Computed values

According to HSE12, GaZr₂P (R3̄m) has a theoretical energy gap of 0.00 eV.
At the CAM-B3LYP level, Zn₄HgSSe₄ (R3m) shows a theoretical minimum direct energy gap of 3.635 eV, an isotropic shear modulus μ (Hill approximation) of 29.33 GPa, an isotropic Young's modulus in the Voigt–Reuss–Hill (VRH) scheme of 76.26 GPa, a c11 of 105.7 GPa, a c12 of 41.74 GPa and a c13 of 38.13 GPa.
According to evGW@r2SCAN, tetragonal yttrium phosphate has a theoretical energy gap of 9.46 eV. As measured, it has an optical gap of 8.55 eV (powder, 7 K, exciton peak in VUV luminescence excitation spectrum).
According to rev-vdW-DF2, Rh₃W (P6₃/mmc) (remark: doubtful: it includes the strain energy of another functional's geometry) has a ΔEf of -0.28 eV atom⁻¹.
According to Stillinger-Weber (force field), Hg₂Cd₃S₅ (R3m) has a volume of 25.0 Å^3/atom.
According to GW (G₀W₀@HSE06), Ga₄InPAs₄ (R3m) (under 2 GPa) has a theoretical energy gap of 1.42 eV.
According to LDA, TiSn₂S₂Se₄ (P3m1) (remark: doubtful: it includes the strain energy of another functional's geometry) has a ΔEf of -0.63 eV atom⁻¹.
According to r2SCANh, CuAcSeO₆ (P312) (with the lattice vectors of AcCuTeO₆) has a theoretical energy gap of 1.96 eV.
At the WC level, AuCo₃Ca₂ (R3̄m) shows a volume of 16.3 Å^3/atom.
According to r2SCAN, Ra₄SO₃ (C2/m) has a ΔEf of -2.37 eV atom⁻¹.
According to HSE06, ZnInScMg (Pmmm) has a lowest Γ-point phonon frequency excluding acoustic modes (imaginary reported as negative) of 91.46 cm⁻¹.
According to LDA, vanadium ditelluride (VTe₂) (P3̄m1) (remark: doubtful) has a volume of 22.9 Å^3/atom. When VTe2 (C2/m) is measured, the volume is 24.47 Å³/atom (diffraction).
According to LDA, AcLi₂NaP₂ (P3̄m1) has a lowest Γ-point phonon frequency excluding acoustic modes (imaginary reported as negative) of 103.1 cm⁻¹.
At the r2SCAN level, Mg2AgInSe4 (I-42m) (at 2 GPa) shows a static relative permittivity of 7.9.
According to PET-OMat-S (machine-learned potential), Au₄Pt₅ (I4/mmm) has a volume of 16.6 Å^3/atom.
At the HSE06 level, Zn₄SrSi₃ (P4/mmm) (with the lattice vectors of CaZn₄Si₃) shows a theoretical energy gap of 0.00 eV.